DFT results

crystal & symmetry & case & theory & remark & result & expt. \\
\hline
Sc3Zr2N4 & R-3m & - & PET-OMAD-S (machine-learned potential) & - & elastic constant C$_{44}$ 69.69 GPa; Hill-averaged Poisson ratio 0.259; polycrystalline longitudinal elastic wave velocity v$_{l}$ 7.359 km/s; speed of sound (shear waves, polycrystal) 4.199 km/s; elastic Debye temperature θ$_{D}$ 593.9 K & - \\
rhombohedral Ba$_{2}$CuO$_{2}$F & R$\bar{3}$m & - & SevenNet-0 (machine-learned potential) & - & elastic constant C$_{44}$ 14.02 GPa; Hill-averaged Poisson ratio 0.403; polycrystalline longitudinal elastic wave velocity v$_{l}$ 3.450 km/s; speed of sound (shear waves, polycrystal) 1.389 km/s; elastic Debye temperature θ$_{D}$ 165.8 K & - \\
tetragonal CsBe$_{4}$P$_{3}$ & P4/mmm & - & MACE-MPA-0 (machine-learned potential) & - & elastic constant C$_{44}$ 36.24 GPa; Hill-averaged Poisson ratio 0.235; polycrystalline longitudinal elastic wave velocity v$_{l}$ 5.848 km/s; speed of sound (shear waves, polycrystal) 3.443 km/s; elastic Debye temperature θ$_{D}$ 441.8 K & - \\
rhombohedral CoAgNi$_{5}$ & R3m & - & SevenNet-0 (machine-learned potential) & - & elastic constant C$_{44}$ 40.08 GPa; Hill-averaged Poisson ratio 0.348; polycrystalline longitudinal elastic wave velocity v$_{l}$ 5.093 km/s; speed of sound (shear waves, polycrystal) 2.460 km/s; elastic Debye temperature θ$_{D}$ 361.1 K & - \\
tetragonal YAlO$_{2}$S & P4mm & - & SevenNet-l3i5 (machine-learned potential) & - & elastic constant C$_{44}$ 47.37 GPa; Hill-averaged Poisson ratio 0.259; polycrystalline longitudinal elastic wave velocity v$_{l}$ 7.043 km/s; speed of sound (shear waves, polycrystal) 4.020 km/s; elastic Debye temperature θ$_{D}$ 542.5 K & - \\
trigonal SrIrAlO$_{6}$ & P$\bar{3}$1c & - & SevenNet-0 (machine-learned potential) & - & elastic constant C$_{44}$ 30.21 GPa; Hill-averaged Poisson ratio 0.336; polycrystalline longitudinal elastic wave velocity v$_{l}$ 4.692 km/s; speed of sound (shear waves, polycrystal) 2.332 km/s; elastic Debye temperature θ$_{D}$ 327.1 K & - \\
PbZrN2 & R-3m & on the lattice of CaZrN2 & PET-OMAD-S (machine-learned potential) & - & elastic constant C$_{44}$ 116.6 GPa; Hill-averaged Poisson ratio 0.312; polycrystalline longitudinal elastic wave velocity v$_{l}$ 6.049 km/s; speed of sound (shear waves, polycrystal) 3.159 km/s; elastic Debye temperature θ$_{D}$ 447.7 K & - \\
Ca5Bi2OSe & P4/mmm & - & MACE-MPA-0 (machine-learned potential) & - & elastic constant C$_{44}$ 28.91 GPa; Hill-averaged Poisson ratio 0.197; polycrystalline longitudinal elastic wave velocity v$_{l}$ 4.105 km/s; speed of sound (shear waves, polycrystal) 2.522 km/s; elastic Debye temperature θ$_{D}$ 273.1 K & - \\
tetragonal Sc$_{2}$FeAlC & P4/mmm & - & MACE-MPA-0 (machine-learned potential) & - & elastic constant C$_{44}$ 70.95 GPa; Hill-averaged Poisson ratio 0.231; polycrystalline longitudinal elastic wave velocity v$_{l}$ 6.996 km/s; speed of sound (shear waves, polycrystal) 4.140 km/s; elastic Debye temperature θ$_{D}$ 553.3 K & - \\
Zr4FeGa & P4/mcc & - & PET-OMat-S (machine-learned potential) & - & elastic constant C$_{44}$ 52.03 GPa; Hill-averaged Poisson ratio 0.320; polycrystalline longitudinal elastic wave velocity v$_{l}$ 4.661 km/s; speed of sound (shear waves, polycrystal) 2.396 km/s; elastic Debye temperature θ$_{D}$ 295.6 K & - \\
tetragonal Mn$_{5}$Fe$_{2}$Ni$_{3}$ & P4/mmm & - & PET-OMat-S (machine-learned potential) & - & elastic constant C$_{44}$ 94.06 GPa; Hill-averaged Poisson ratio 0.285; polycrystalline longitudinal elastic wave velocity v$_{l}$ 5.115 km/s; speed of sound (shear waves, polycrystal) 2.806 km/s; elastic Debye temperature θ$_{D}$ 407.1 K & - \\
CuO & Fm-3m & - & LDA+U & - & elastic constant C$_{44}$ 59.02 GPa; Hill-averaged Poisson ratio 0.429; polycrystalline longitudinal elastic wave velocity v$_{l}$ 5.919 km/s; speed of sound (shear waves, polycrystal) 2.086 km/s; elastic Debye temperature θ$_{D}$ 345.5 K & CuO (C2/c): Poisson's ratio 0.31 (polycrystal, measured elastic data extrapolated to full density), Debye temperature 390 K (calorimetric, low-temperature heat capacity) \\
hexagonal KZnP & P$\bar{6}$m2 & on the lattice of RbZnP & PET-MAD-S 1.6 (machine-learned potential) & - & elastic constant C$_{44}$ 11.07 GPa; Hill-averaged Poisson ratio 0.205; polycrystalline longitudinal elastic wave velocity v$_{l}$ 4.689 km/s; speed of sound (shear waves, polycrystal) 2.855 km/s; elastic Debye temperature θ$_{D}$ 317.5 K & - \\
TaIrCuAl5 & P3m1 & - & PET-OMat-S (machine-learned potential) & - & elastic constant C$_{44}$ 58.75 GPa; Hill-averaged Poisson ratio 0.331; polycrystalline longitudinal elastic wave velocity v$_{l}$ 5.101 km/s; speed of sound (shear waves, polycrystal) 2.562 km/s; elastic Debye temperature θ$_{D}$ 340.9 K & - \\
hexagonal Au$_{3}$InSn$_{2}$ & P6/mmm & - & MACE-MPA-0 (machine-learned potential) & doubtful: it relaxed to a cell whose proportions differ from the given one's by over 8% & elastic constant C$_{44}$ 2.37 GPa; Hill-averaged Poisson ratio 0.441 & - \\
rhombohedral Cd$_{6}$ZnS$_{2}$Se$_{5}$ & R3m & - & Stillinger-Weber (force field) & - & elastic constant C$_{44}$ 29.31 GPa; Hill-averaged Poisson ratio 0.258; polycrystalline longitudinal elastic wave velocity v$_{l}$ 4.320 km/s; speed of sound (shear waves, polycrystal) 2.466 km/s; elastic Debye temperature θ$_{D}$ 275.1 K & - \\
Be3Hg2Zn3S8 & P3m1 & - & PET-OMat-S (machine-learned potential) & - & elastic constant C$_{44}$ 32.01 GPa; Hill-averaged Poisson ratio 0.293; polycrystalline longitudinal elastic wave velocity v$_{l}$ 4.903 km/s; speed of sound (shear waves, polycrystal) 2.655 km/s; elastic Debye temperature θ$_{D}$ 328.1 K & - \\
trigonal Hg$_{2}$Cd$_{4}$S$_{3}$Se$_{3}$ & P3m1 & - & Stillinger-Weber (force field) & - & elastic constant C$_{44}$ 27.40 GPa; Hill-averaged Poisson ratio 0.280; polycrystalline longitudinal elastic wave velocity v$_{l}$ 3.988 km/s; speed of sound (shear waves, polycrystal) 2.206 km/s; elastic Debye temperature θ$_{D}$ 246.0 K & - \\
BiSbSeTe2 & R3m & - & rVV10 & - & elastic constant C$_{44}$ 25.64 GPa; Hill-averaged Poisson ratio 0.258 & - \\
hexagonal Nb$_{4}$Ni$_{3}$ & P6/mmm & - & PET-OMat-S (machine-learned potential) & - & elastic constant C$_{44}$ 71.64 GPa; Hill-averaged Poisson ratio 0.293; polycrystalline longitudinal elastic wave velocity v$_{l}$ 5.866 km/s; speed of sound (shear waves, polycrystal) 3.174 km/s; elastic Debye temperature θ$_{D}$ 428.0 K & - \\
cubic La$_{2}$AgGa & Fm$\bar{3}$m & on the lattice of La2AgSi & DFT-HSE06 & - & elastic constant C$_{44}$ 32.26 GPa; Hill-averaged Poisson ratio 0.333; polycrystalline longitudinal elastic wave velocity v$_{l}$ 3.636 km/s; speed of sound (shear waves, polycrystal) 1.818 km/s; elastic Debye temperature θ$_{D}$ 203.3 K & - \\
tetragonal Lu$_{4}$ScCd$_{5}$ & P4/mmm & - & PET-OMat-S (machine-learned potential) & - & elastic constant C$_{44}$ 49.47 GPa; Hill-averaged Poisson ratio 0.274; polycrystalline longitudinal elastic wave velocity v$_{l}$ 3.401 km/s; speed of sound (shear waves, polycrystal) 1.897 km/s; elastic Debye temperature θ$_{D}$ 217.3 K & - \\
Fr$_2$Pt$_2$Br$_3$Cl$_3$ & #166 & - & PET-MAD-S 1.6 (machine-learned potential) & - & elastic constant C$_{44}$ 27.59 GPa; Hill-averaged Poisson ratio 0.303; polycrystalline longitudinal elastic wave velocity v$_{l}$ 3.517 km/s; speed of sound (shear waves, polycrystal) 1.870 km/s; elastic Debye temperature θ$_{D}$ 205.0 K & - \\
hexagonal NbRuSi & P$\bar{6}$2m & - & PET-MAD-S 1.6 (machine-learned potential) & - & elastic constant C$_{44}$ 91.15 GPa; Hill-averaged Poisson ratio 0.320; polycrystalline longitudinal elastic wave velocity v$_{l}$ 6.242 km/s; speed of sound (shear waves, polycrystal) 3.214 km/s; elastic Debye temperature θ$_{D}$ 438.2 K & - \\